Computed values

crystal; symmetry; method; remark; result; experiment
InAuSb2; P-4m2; MACE-MPA-0 (machine-learned potential); -; "Voigt–Reuss–Hill shear modulus 7.40 GPa; E_VRH 21.00 GPa; C11 64.17 GPa; C12 26.01 GPa; C13 39.55 GPa; C33 47.87 GPa"; -
CuPt-ordered GaP₀.₅As₀.₅; R3m; PET-OMat-S+D3(BJ) (machine-learned potential); -; "Voigt–Reuss–Hill shear modulus 44.12 GPa; E_VRH 110.5 GPa; C11 141.4 GPa; C12 46.22 GPa; C13 36.05 GPa; C33 151.3 GPa"; -
Li₂SeO₃; Cc; LDA; -; "Voigt–Reuss–Hill shear modulus 29.43 GPa; E_VRH 75.85 GPa; ν_VRH 0.289; longitudinal sound velocity v_l (polycrystalline) 5.235 km/s; S-wave velocity of the polycrystalline material 2.853 km/s"; -
ordered HgS₀.₄Se₀.₆; I4̄m2; Stillinger-Weber (force field); -; "Voigt–Reuss–Hill shear modulus 20.73 GPa; E_VRH 55.53 GPa; C11 88.06 GPa; C12 37.84 GPa; C13 47.28 GPa; C33 78.17 GPa"; -
ScB₇N₈; Cm; PET-MAD-S 1.6+D3(BJ) (machine-learned potential); -; "Voigt–Reuss–Hill shear modulus 81.15 GPa; E_VRH 206.2 GPa; ν_VRH 0.271"; -
AuBiS₄; P2/m; SevenNet-l3i5 (machine-learned potential); -; "Voigt–Reuss–Hill shear modulus 10.33 GPa; E_VRH 26.06 GPa"; -
ordered Nb₀.₅Ta₀.₅C; P4/mmm; MACE-MPA-0 (machine-learned potential); -; "Voigt–Reuss–Hill shear modulus 199.2 GPa; E_VRH 504.9 GPa; C11 617.5 GPa; C12 288.1 GPa; C13 185.2 GPa; C33 707.5 GPa"; -
BSbO₄; I4̄; SevenNet-0+D3(BJ) (machine-learned potential); -; "Voigt–Reuss–Hill shear modulus 20.90 GPa; E_VRH 52.18 GPa; C11 66.28 GPa; C12 0.28 GPa; C13 31.79 GPa; C33 62.49 GPa"; -
LuInSn; Imma; PET-OMAD-S (machine-learned potential); -; "Voigt–Reuss–Hill shear modulus 19.81 GPa; E_VRH 54.02 GPa"; -
fcc Pm; -; MACE-MPA-0 (machine-learned potential); -; "Voigt–Reuss–Hill shear modulus 21.61 GPa; E_VRH 53.08 GPa; C11 50.43 GPa; C12 23.58 GPa; C44 29.74 GPa; ν_VRH 0.228"; -
zinc-blende SiC; -; PBE; -; "Voigt–Reuss–Hill shear modulus 189.8 GPa; E_VRH 439.5 GPa; C11 389.1 GPa; C12 126.5 GPa; C44 243.1 GPa"; shear modulus 191 GPa (β), Young's modulus 480 GPa (β, single crystal, whisker), C11 390 GPa (cubic), C12 136 GPa (3C), C44 236 GPa
ordered Ge₀.₂₅Si₀.₇₅; P3m1; PBE; -; "Voigt–Reuss–Hill shear modulus 59.03 GPa; E_VRH 142.7 GPa; C11 170.6 GPa; C12 44.08 GPa; C13 28.13 GPa"; -
NaSc₂AuO₄; C2/m; SevenNet-0 (machine-learned potential); -; "Voigt–Reuss–Hill shear modulus 29.78 GPa; E_VRH 82.32 GPa"; -
PbLaFe₂O₆; R32; PET-OMat-S (machine-learned potential); -; "Voigt–Reuss–Hill shear modulus 63.71 GPa; E_VRH 165.4 GPa; C11 244.4 GPa; C12 118.1 GPa; C13 75.64 GPa; C33 213.8 GPa"; -
Hg₃S₂Se; P3m1; SevenNet-l3i5 (machine-learned potential); -; "Voigt–Reuss–Hill shear modulus 12.96 GPa; E_VRH 35.58 GPa; C11 64.92 GPa; C12 40.24 GPa; C13 34.16 GPa; C33 71.85 GPa"; -
PdCoSi2; P4mm; SevenNet-0 (machine-learned potential); doubtful: it relaxed to a cell whose proportions differ from the given one's by over 8%; "Voigt–Reuss–Hill shear modulus 34.13 GPa; E_VRH 95.63 GPa; ν_VRH 0.401; longitudinal sound velocity v_l (polycrystalline) 5.377 km/s; S-wave velocity of the polycrystalline material 2.187 km/s; Debye temperature from elastic wave velocities 314.4 K"; -